DFT results

crystal & space group & case & experiment & theory & result \\
\hline
2H-LiNbSe2 & P63/mmc, hexagonal & - & - & HSE06 with spin-orbit coupling & excess of the least direct gap over the band gap by HSE06 with spin-orbit coupling 0.56 eV; narrowing of HSE06's band gap by spin-orbit coupling 0.01 eV \\
orthorhombic Ga3 Y1 Zr1 & Cmcm, orthorhombic & - & - & DFT-r2SCAN & formation energy -0.73 eV per atom \\
triclinic Hf7 N8(2 1 2) & P-1, triclinic & - & - & the study of adsorption in HSE06+D4 (starting from r2SCAN's structures) & adsorption energy of OH by HSE06+D4 -1.75 eV \\
monoclinic O4 Sb1 Sc1 & P2/c, monoclinic & - & - & DFT-r2SCAN & density 5.48 g/cm³; energy above competing phases -87 meV/atom; cohesive energy 5.55 eV/atom \\
monoclinic C1 Ta1 V1 & P21/m, monoclinic & - & - & DFT-r2SCAN & magnetic moment 0.00 μB per atom \\
orthorhombic Ba3 Pb1 Te4 & Pmmm, orthorhombic & - & - & r2SCAN+rVV10 & calculated band gap 1.86 eV \\
monoclinic Ba7 O19 W4 & C2/m, monoclinic & - & - & DFT-r2SCAN & density 7.45 g/cm³; energy above competing phases -9 meV/atom; cohesive energy 6.28 eV/atom \\
trigonal Sb1 Te2(0001) & P-3m1, trigonal & - & - & r2SCAN+D4 & surface energy 0.16 J/m² \\
wolframite-type MgWO4 & P2/c, monoclinic & - & optical gap = 4.17 eV (at an unstated temperature, by ultraviolet–visible spectroscopy, on a sample made by solid-state reaction) & DFT-HSE06 & calculated band gap 4.88 eV \\
cubic Ba1 O3 Ta1 & Pm-3m, cubic & - & - & r2SCAN+rVV10 & bulk modulus 201 GPa \\
triclinic Nb3 O24 Sc11 & P1, triclinic & zirconium atom occupying a niobium lattice site (Zr_Nb) & - & the study of a defect in DD-RSH-CAM (with r2SCAN's lattice and size correction) & defect's donor level by DD-RSH-CAM, below the conduction-band bottom 4.34 eV; defect's acceptor level by DD-RSH-CAM, above the valence-band top 1.64 eV; defect's deepest level by DD-RSH-CAM, from the nearer band edge 1.64 eV \\
trigonal Pt1 S1 Se1 & P3m1, trigonal & - & - & r2SCAN+D4 & calculated band gap 0.38 eV \\